compound	symmetry	theory	volume [Å³/atom]	experiment
SmPdH3	Cmcm	HSE06+D3	10.3	-
SrGe$_6$N$_8$	Imm2	DFT-r2SCAN	13.6	-
TlBiO$_3$	R3c	DFT-r2SCAN	15.6	-
Hf$_4$ZrC$_4$	P$\bar{1}$	DFT-r2SCAN	14.0	-
γ''-NbNi$_3$	-	DFT-r2SCAN	12.1	volume = 12.14 Å³/atom (diffraction)
Na3AgSn2O6	C2/m	r2SCANh	12.4	-
SmCoIn$_5$	P4/mmm	DFT-r2SCAN	22.4	-
Sc2Mg2Zr	I4/mmm	DFT-r2SCAN	23.5	-
PuIr$_3$B$_2$	P6/mmm	DFT-r2SCAN	13.5	-
W5Si3	I4/mcm	DFT-r2SCAN	14.3	-
Y$_2$SiSe	I4$_1$/amd	DFT-r2SCAN	24.7	-
CuHg$_2$GaS$_4$	I$\bar{4}$	r2SCAN+rVV10	21.7	-
Ti$_3$Pd$_4$Zn$_4$	Immm	DFT-r2SCAN	14.8	-
HfTi$_5$N$_6$	C2/m	DFT-r2SCAN	9.9	-
Pd2AsTe	P-6m2	DFT-r2SCAN	19.6	-
γ-indium monoselenide	-	r2SCAN+rVV10	29.4	-
Sc$_3$Zr$_2$N$_4$	C2/m	DFT-r2SCAN	13.1	-
Sc$_5$SbSe$_5$	Cm	DFT-r2SCAN	22.8	-
γ-Sr$_2$GeSe$_4$	-	r2SCAN+rVV10	28.7	volume = 28.70 Å³/atom (diffraction)
ν-DyBO3	P-1	DFT-r2SCAN	11.0	-
FeCo$_8$	I4/mmm	DFT-r2SCAN	10.9	-
InCr$_3$Tc$_2$Se$_8$	R$\bar{3}$m	DFT-r2SCAN	21.8	-
YCo$_2$Ge$_2$	I4/mmm	DFT-PBEsol	15.2	-
Sc$_2$CuSi$_3$	Fmmm	DFT-r2SCAN	16.4	-
CuGeON	Pmc2$_1$	DFT-HSE06	13.5	-
Hf$_6$Sn$_2$As	P$\bar{6}$2m	DFT-r2SCAN	20.9	-
Bi$_3$AsSe$_3$	R3m	DFT-HSE06	28.7	-
CdIn2GeN4	Pmn21	HSE06+D3	13.9	-
Fe4CoSiB2	I4/mcm	DFT-r2SCAN	9.7	-
ordered Ga$_{0.25}$Al$_{0.75}$N	Cm	DFT-r2SCAN	10.7	-
gallium(II) chloride (GaCl$_2$)	Pnna	HSE06+D3	27.2	volume = 27.92 Å³/atom (diffraction)
ordered Mg$_{0.25}$Zn$_{0.75}$Se	I$\bar{4}$2m	r2SCANh	23.6	-